DFT results

r2SCAN+rVV10 gives Ag2TaSbO6 (P2_1, No. 4) a theoretical density of 7.50 g/cm3, an energy above the convex hull of competing phases of 28 meV per atom and a cohesive energy (E_coh) of 5.16 eV atom⁻¹.

r2SCAN meta-GGA gives FeIn4Si5 (Pmm2, No. 25) a calculated electronic band gap of 0.00 eV.

r2SCAN meta-GGA predicts that Li2Ti3Sb2Te2 (P-3m1, No. 164) has a total magnetic moment per atom of 0.00 μB/atom.

r2SCAN meta-GGA predicts that Ag2ZnRuO4 (P21/m) has a calculated direct gap Eg^dir of 0.11 eV.

r2SCAN+U+rVV10 predicts that CoWO3(CO3) (P2_1/c, No. 14) has a theoretical density of 6.20 g/cm3 and an energy above the convex hull of competing phases of 35 meV per atom.

r2SCAN+rVV10 predicts that GeSb2S4 (R-3m) has a shear modulus of elasticity of 26 GPa and a Young's modulus of 65 GPa.

r2SCAN meta-GGA predicts that Fe3Pt8Al (C2/m, No. 12) has a FM stabilisation energy against the most favourable competing order of 19 meV per magnetic atom.

r2SCANh predicts that Cu3RuO4 (P-1, No. 2) has a calculated electronic band gap of 1.05 eV.

r2SCAN meta-GGA predicts that ZrTiCr2Ge2 (P-62m, No. 189) has a theoretical density of 6.71 g/cm3, an energy above the convex hull of competing phases of 64 meV per atom, a cohesive energy (E_coh) of 4.67 eV atom⁻¹ and a DOS(EF) of 0.42 per eV per atom.

r2SCAN meta-GGA predicts that SrInRuO5 (C2/c) has a theoretical density of 5.42 g/cm3, an energy above the convex hull of competing phases of 43 meV per atom and a cohesive energy (E_coh) of 4.98 eV atom⁻¹.

r2SCAN+rVV10 gives LaY2P3 (P-3m1, No. 164) an average volume per atom of 24.3 Å3/atom.

r2SCAN meta-GGA predicts that NaAgFe2S4 (Pc, No. 7) has an incompressibility of 28 GPa.

r2SCAN meta-GGA predicts that V3MoC4 (P63/mmc) has an incompressibility of 323 GPa.

r2SCAN+rVV10 predicts that FeS2 (I-42d, No. 122) has an average volume per atom of 20.4 Å3/atom. In the lab, FeS2 (Pa-3) shows a volume of 13.24 Å³/atom (diffraction).

r2SCAN meta-GGA gives the (105) face of Hf2TiN (Immm, No. 71) a vacuum work function of 3.33 eV.

r2SCAN meta-GGA gives Rh3F4 (P-1, No. 2) an average volume per atom of 12.2 Å3/atom.